Calculated properties

* AlSb (F-43m): PET-OMAD-S (machine-learned potential) volume 29.1 Å³ per atom; vs measured: volume = 28.86 Å³/atom (diffraction)
* B2 WMo (Pm-3m): MACE-MPA-0 (machine-learned potential) volume 15.8 Å³ per atom
* Ga3AsSb2 (I-4m2, tetragonal): revPBE volume 29.1 Å³ per atom
* HfGe2TiO8 (Pmm2, orthorhombic): SevenNet-l3i5 (machine-learned potential) (remark: doubtful: it relaxed to a cell whose proportions differ from the given one's by over 8%) volume 12.6 Å³ per atom
* GeSb (Fm-3m, cubic), under biaxial strain of +2% in the (001) plane: PET-OMAD-S (machine-learned potential) volume 24.2 Å³ per atom
* tetragonal HfO2, -1% uniaxial strain parallel to [001]: PET-OMAD-S (machine-learned potential) volume 10.8 Å³ per atom; vs measured: unstrained HfO2 (P21/c): volume = 11.53 Å³/atom (diffraction)
* CaLaBi2O6 (Fm-3m, cubic): GGA-PBE volume 17.1 Å³ per atom
* FeNi (Pm-3m, cubic): GGA-PBE volume 11.6 Å³ per atom; vs measured: FeNi (P4/mmm): volume = 11.49 Å³/atom (diffraction)
* Ca2ZnO3 (Immm, orthorhombic), under biaxial strain of +3.6% in the (001) plane: rigid-ion Morse (force field) volume 12.8 Å³ per atom
* HfSiO4 (P-6m2, hexagonal), under biaxial strain of -3% in the (0001) plane: PET-OMAD-S (machine-learned potential) volume 22.3 Å³ per atom; vs measured: unstrained HfSiO4 (I41/amd): volume = 10.73 Å³/atom (diffraction)
* YTaO4 (Pmn2_1, orthorhombic): SevenNet-l3i5 (machine-learned potential) volume 22.4 Å³ per atom; vs measured: YTaO4 (P2/c): volume = 12.25 Å³/atom (diffraction)
* Au2PbP2 (Cmcm, orthorhombic): GGA-PBEsol volume 20.6 Å³ per atom; vs measured: volume = 20.64 Å³/atom (diffraction)
* InGa2PAs2 (P3m1, trigonal), +3% uniaxial strain parallel to [11-20]: DFT-LDA volume 23.7 Å³ per atom
* GaB3As4 (R3m): GFN1-xTB (tight binding) volume 15.5 Å³ per atom
* SiGe (Cm, monoclinic): Tersoff (force field) volume 21.3 Å³ per atom
* PdCo3GeSi3 (R3, rhombohedral), under biaxial strain of +1% in the (0001) plane: PET-MAD-S 1.6 (machine-learned potential) volume 11.9 Å³ per atom
* CaCuOSe (Pmmm): GGA-PBE volume 19.0 Å³ per atom
* AlB3N4 (Imm2), at 2 GPa: PBE+D3(BJ) volume 9.7 Å³ per atom
* rock-salt ScSe (Fm-3m, cubic), +2.4% uniaxial strain parallel to [111]: WC volume 20.2 Å³ per atom; vs measured: unstrained ScSe (Fm-3m): volume = 20.09 Å³/atom (diffraction)
* MgZnSe2 (Cm, monoclinic): MACE-MPA-0 (machine-learned potential) volume 25.5 Å³ per atom
* W2Co2CuAl3 (Pmmm, orthorhombic), under biaxial strain of +0.75% in the (100) plane: EAM (force field) (remark: doubtful: it relaxed to a cell whose proportions differ from the given one's by over 8%) volume 14.7 Å³ per atom
* Ge2Ga2Te5 (P-3m1, trigonal): rev-vdW-DF2 volume 27.1 Å³ per atom
* wurtzite CdS (P6_3mc, hexagonal): PBE+D3(BJ) volume 25.3 Å³ per atom; vs measured: volume = 25.12 Å³/atom (diffraction)
* CdZnTe2 (P-4m2, tetragonal): GGA-PBE volume 33.0 Å³ per atom